gupeiite (Fe3Si): theory against experiment

Density
- calculated, DFT-PBEsol: 7.676 g/cm³
- calculated, DFT-r2SCAN: 7.31 g/cm³
- calculated, DFT-PBE: 7.392 g/cm³
- calculated, OFR2: 7.64 g/cm³
- lab: 7.25 g/cm³ (D0_3, from lattice parameters)
- lab: 7.24 g/cm³ (X-ray)
- lab: 7.191 g/cm³ (single crystal, 293 K)
- lab: 7.23 g/cm³ (cubic)

Thermal expansion at 300 K
- calculated, DFT-r2SCAN: 16.8 10⁻⁶/K
- lab: 11 10⁻⁶/K (BiF3 type (D03))
- lab: 14.4 10⁻⁶/K (298 K)
- lab: 12 10⁻⁶/K (polycrystal, 273 K, dilatometry)

Resistivity at 300 K
- calculated, DFT-PBEsol: 26 μΩ cm
- calculated, phonons alone in PBEsol, with the spins held in order, at 300 K: 25.52 μΩ cm
- lab: 130 μΩ cm (298 K)

Lattice thermal conductivity at 300 K
- calculated, DFT-r2SCAN: 12 W/(m K)
- lab: 17 W/(m K) (thermal conductivity, BiF3 type (D03))

Debye temperature
- calculated, vdW-DF3-opt2: 548 K
- calculated, DFT-HSE06: 493 K
- calculated, PET-OMat-S (machine-learned potential): 539.5 K
- calculated, DFT-r2SCAN: 345 K
- calculated, revPBE: 512 K
- calculated, vdW-DF2: 476 K
- calculated, PBE0: 508 K
- calculated, HSE06+D3: 523 K
- calculated, DFT-PBEsol: 567 K
- calculated, r2SCAN0: 517 K
- calculated, DFT (LDA): 579 K
- calculated, DFT-PBE: 536 K
- calculated, AM05: 574 K
- calculated, rev-vdW-DF2: 546 K
- lab: 501 K (from elastic constants at 0 K)

Formation energy
- calculated, vdW-DF-cx: -0.351 eV/atom
- calculated, rev-vdW-DF2: -0.315 eV/atom
- calculated, BLYP: -0.145 eV/atom
- calculated, LAK: -0.034 eV/atom
- calculated, DFT-r2SCAN: -0.202 eV/atom
- calculated, r2SCAN+D4: -0.228 eV/atom
- calculated, r2SCAN0: -0.124 eV/atom
- calculated, DFT-HSE06: -0.123 eV/atom
- calculated, PBE0: -0.134 eV/atom
- calculated, DFT-PBE: -0.316 eV/atom
- calculated, optB88-vdW: -0.256 eV/atom
- calculated, DFT (LDA): -0.3 eV/atom
- calculated, MS2: -0.258 eV/atom
- calculated, DFT-PBEsol: -0.393 eV/atom
- lab: -80.39 kJ/mol, or -0.2083 eV/atom (formation enthalpy, 298 K, calorimetry by Körber and Oelsen)